Volume: calculated and measured

antifluorite K2PdCl6: calculated: HSE06+D3 24.5 Å³/atom; DFT (r2SCAN) 25.82 Å³/atom; r²SCAN+rVV10 24.72 Å³/atom; HSEsol 25.27 Å³/atom; vdW-DF-cx 25.29 Å³/atom | lab: 24.86 Å³/atom (diffraction)
orthorhombic Co2P: calculated: SevenNet-0 (machine-learned potential) 10.65 Å³/atom; DFT (PBEsol) 10.22 Å³/atom; DFT (PBE) 10.62 Å³/atom; PET-OMat-S (machine-learned potential) 10.71 Å³/atom; DFT (r2SCAN) 10.63 Å³/atom; r²SCAN+rVV10 10.53 Å³/atom; DFT (LDA) 9.993 Å³/atom; MACE-MPA-0 (machine-learned potential) 10.57 Å³/atom | lab: 10.92 Å³/atom (diffraction)
C5H12Cl2N4OZn (P-1): calculated: DFT (LDA) 9.493 Å³/atom; rVV10 10.32 Å³/atom; r²SCAN+D3(BJ) 10.29 Å³/atom; r²SCAN+rVV10 10.18 Å³/atom; HSE06+D3(BJ) 10.59 Å³/atom; PET-OMat-S+D3(BJ) (machine-learned potential) 10.43 Å³/atom | lab: 11.14 Å³/atom (100 K, diffraction)
Ba3P6O6N8 (P-3): calculated: r²SCAN+rVV10 12.93 Å³/atom; DFT (PBEsol) 12.96 Å³/atom; hybrid DFT (HSE06) 13.15 Å³/atom; MACE-MPA-0 (machine-learned potential) 13.36 Å³/atom; r²SCAN0 12.95 Å³/atom; SevenNet-0 (machine-learned potential) 13.54 Å³/atom; DFT (r2SCAN) 13.13 Å³/atom | lab: 13.03 Å³/atom (297 K, diffraction)
CaSb2H2F14 (P21/c): calculated: DFT (r2SCAN) 14.13 Å³/atom | lab: 14.18 Å³/atom (diffraction)
CoCr2O4 (Fd-3m): calculated: rigid-ion Morse (force field) 10.53 Å³/atom; MACE-MPA-0 (machine-learned potential) 10.73 Å³/atom | lab: 10.34 Å³/atom (diffraction)
K2S2O7 (C2/c): calculated: DFT (r2SCAN) 14.87 Å³/atom; r²SCAN+rVV10 14.36 Å³/atom | lab: 14.95 Å³/atom (diffraction)
KAu3Sn3 (Pmmn): calculated: DFT (PBEsol) 23.76 Å³/atom; PET-OMAD-S (machine-learned potential) 23.63 Å³/atom; DFT (PBE) 25.31 Å³/atom; DFT (LDA) 23.28 Å³/atom; r²SCAN+SOC 24.1 Å³/atom; DFT (r2SCAN) 24.33 Å³/atom; PET-OMat-S (machine-learned potential) 25.28 Å³/atom | lab: 23.64 Å³/atom (293 K, diffraction)